Simulation summary

- moganite (SiO₂), -1% [001] uniaxial strain: DFT (PBEsol) average electron effective mass 0.50 m_0 [experiment: SiO2 (amorphous): electron mass = 0.5 m_e (film, tunnelling effective mass, thermally grown thin oxide, Fowler-Nordheim tunnelling)]
- W₅GeSi₉ (No. 44): DFT (PBEsol) formation enthalpy -0.4 eV atom⁻¹
- cubic SrF2 (Fm-3m): PBE+D4 (remark: without LO-TO splitting) highest Γ-point phonon frequency 279 cm^-1 [experiment: highest zone-centre phonon = 383 cm⁻¹ (fluorite, 300 K)]
- wurtzite CdSe (P63mc): GW (G0W0 from PBE) calculated smallest valence-to-conduction band gap at the same k-point 1.309 eV [experiment: band gap = 1.74 eV (300 K)]
- KCuO (No. 139): DFT (PBEsol) mass density 3.443 g/cc, mean nearest-neighbor separation 2.101 Å, a 9.168 Å, cell parameter along the c axis 5.446 Å, ⟨d_NN⟩ (K site, 4-fold coordination) 2.702 Å [experiment: a = 9.35, c = 5.44 Å (diffraction); KCuO (KAgO type, I-4m2): density = 3.32 g/cm³ (X-ray density)]
- NbNO (No. 109), +3% biaxial strain in (001), no Poisson relaxation: HSE06@PBE calculated energy band gap 2.4 eV [experiment: NbNO (P21/c): optical gap = 2.1 eV (at an unstated temperature, on a film)]
- W₃MoO₁₂ (No. 107), 6 GPa: DFT (PBEsol) a 7.467 Å, cell parameter along the c axis 7.744 Å, mass density 6.457 g/cc, mean nearest-neighbor separation 1.819 Å, minimum first-shell coordination distance d_min of Mo 1.735 Å, maximum distance from Mo to its first-shell neighbors 1.878 Å
- HfZr₄VN₆ (No. 6): MACE-MPA-0 (machine-learned potential) B_0 234 GPa